Calculated properties

| Crystal | Symmetry | Case | Theory | Remark | V/N [Å^3/atom] | measured |
|---|---|---|---|---|---|---|
| L12 AgPt3 | Pm-3m, no. 221 | +2.25% uniaxial strain along [111] | r2SCAN | - | 15.8 | unstrained AgPt3 (Pm-3m): volume 14.83 Å³/atom (diffraction) |
| Cd2PbRb2Se4 | C2/m, no. 12 | at 6 GPa | LDA | - | 25.1 | - |
| CoCsC4O4 | I-4, no. 82 | - | HSE06 | - | 20.0 | - |
| GaHg2NaS4 | I-42m, no. 121 | +1.5% biaxial strain in the (001) plane | r2SCAN | - | 24.5 | - |
| silver cyanide (AgCN) | R3m, no. 160 | +1% biaxial strain in the (11-20) plane | PET-OMAD-S+D3(BJ) (machine-learned potential) | doubtful: it relaxed to a cell whose proportions differ from the given one's by over 8% | 16.1 | - |
| FeCo5 | Cmmm, no. 65 | - | EAM (force field) | - | 11.2 | - |
| La4Al2O | I4/mmm | - | MACE-MPA-0 (machine-learned potential) | - | 28.1 | - |
| Pd7Hf | Fm-3m, no. 225 | at 3 GPa | LDA | - | 14.4 | - |